{"formula": "RuAl2", "sg": "I4/mmm", "xc": "PBEsol", "elastic Debye temperature [K]": 625.3, "experiment": "RuAl2 (orthorhombic TiSi2 type, Fddd): Debye temperature = 520 K (ceramic, from elastic constants, ultrasonic pulse echo)"}
{"formula": "Ga3P2As", "sg": "P3m1", "xc": "PBEsol", "elastic Debye temperature [K]": 395.2}
{"formula": "NbWMo2", "sg": "Fm-3m", "xc": "PBEsol", "elastic Debye temperature [K]": 414.8}
{"formula": "face-centered cubic Tc", "xc": "r2SCAN", "elastic Debye temperature [K]": 487.3, "experiment": "Tc (P63/mmc): Debye temperature = 422 K (298 K)"}
{"formula": "w-BN", "sg": "P63mc", "case": "at 5 GPa", "xc": "PBEsol", "elastic Debye temperature [K]": 1922, "experiment": "BN (w-BN (wurtzite), P63mc) at ambient pressure: Debye temperature = 1460 K"}
{"formula": "RuCuTi2", "sg": "P4/mmm", "xc": "PBEsol", "elastic Debye temperature [K]": 405.6}
{"formula": "hexagonal MoP", "xc": "PBEsol", "elastic Debye temperature [K]": 604.0, "experiment": "Debye temperature = 573 K (hexagonal WC-type, single crystal, calorimetric, specific heat)"}
{"formula": "Rh3Ni", "sg": "P-6m2", "xc": "PBEsol", "elastic Debye temperature [K]": 425.1}
{"formula": "InCu2Sn", "sg": "P-6m2", "xc": "PBEsol", "elastic Debye temperature [K]": 256.4}
{"formula": "Ag3In", "sg": "Pmm2", "xc": "PBEsol", "elastic Debye temperature [K]": 199.2}
{"formula": "ordered Sn0.25Si0.75", "sg": "P3m1", "case": "-2.4% biaxial strain in the (0001) plane", "xc": "PBEsol", "elastic Debye temperature [K]": 379.5}
{"formula": "NiAgRu2", "sg": "P4/mmm", "xc": "PBEsol", "elastic Debye temperature [K]": 388.0}
{"formula": "TaWTiRu", "sg": "F-43m", "xc": "r2SCAN", "elastic Debye temperature [K]": 320.4}
{"formula": "wurtzite BP", "xc": "PBEsol", "elastic Debye temperature [K]": 1068, "experiment": "BP (F-43m): Debye temperature = 985 K"}
{"formula": "InB2N3", "sg": "P3m1", "xc": "LDA", "elastic Debye temperature [K]": 744.7}
{"formula": "ordered Hf0.5Ti0.5B", "sg": "P4/mmm", "xc": "r2SCAN", "elastic Debye temperature [K]": 471.4}
{"formula": "rock-salt MgSe", "xc": "PBEsol+D3(BJ)", "elastic Debye temperature [K]": 417.4}
{"formula": "ordered Mg0.5Hg0.5S", "sg": "P-4m2", "xc": "PBEsol", "elastic Debye temperature [K]": 212.5}
{"formula": "ordered In0.5Ga0.5N", "sg": "P-4m2", "case": "+2.4% uniaxial strain along [001]", "xc": "PBEsol", "elastic Debye temperature [K]": 465.9}
{"formula": "wurtzite CdSe", "sg": "P63mc", "xc": "PBEsol", "elastic Debye temperature [K]": 178.8, "experiment": "Debye temperature = 180 K"}
{"formula": "rock-salt CdS", "sg": "Fm-3m", "xc": "PET-OMAD-S (machine-learned potential)", "elastic Debye temperature [K]": 298.8, "experiment": "CdS (P63mc): Debye temperature = 219 K"}
{"formula": "FeSeS", "sg": "P2/m", "case": "1 + 1 superlattice", "xc": "PET-OMat-S (machine-learned potential)", "elastic Debye temperature [K]": 540.9}
{"formula": "Zr2CB", "sg": "P-3m1", "xc": "r2SCAN", "elastic Debye temperature [K]": 580.9}
{"formula": "B2 CoGa", "sg": "Pm-3m", "xc": "r2SCAN", "elastic Debye temperature [K]": 442.4}
{"formula": "AlB2-type ScB2", "sg": "P6/mmm", "xc": "PBEsol", "elastic Debye temperature [K]": 1119, "experiment": "Debye temperature = 790 K (calorimetric)"}
{"formula": "ScAl2N3", "sg": "P3m1", "xc": "PBEsol", "elastic Debye temperature [K]": 628.5}
{"formula": "HfTiCN", "sg": "P3m1", "xc": "PBEsol", "elastic Debye temperature [K]": 595.4}
{"formula": "Ca3Sb2", "sg": "P-3m1", "xc": "PBEsol", "elastic Debye temperature [K]": 219.6}
{"formula": "Ga2ScN3", "sg": "I-4m2", "xc": "PBEsol", "elastic Debye temperature [K]": 509.6}
{"formula": "TiSiC2", "sg": "P-4m2", "xc": "PBEsol", "elastic Debye temperature [K]": 591.2}
{"formula": "ordered Ta0.5Nb0.5Ru", "sg": "P4/mmm", "xc": "PBEsol", "elastic Debye temperature [K]": 353.4}
{"formula": "ordered Ba0.5Sr0.5O", "sg": "P4/mmm", "xc": "PBEsol", "elastic Debye temperature [K]": 355.1}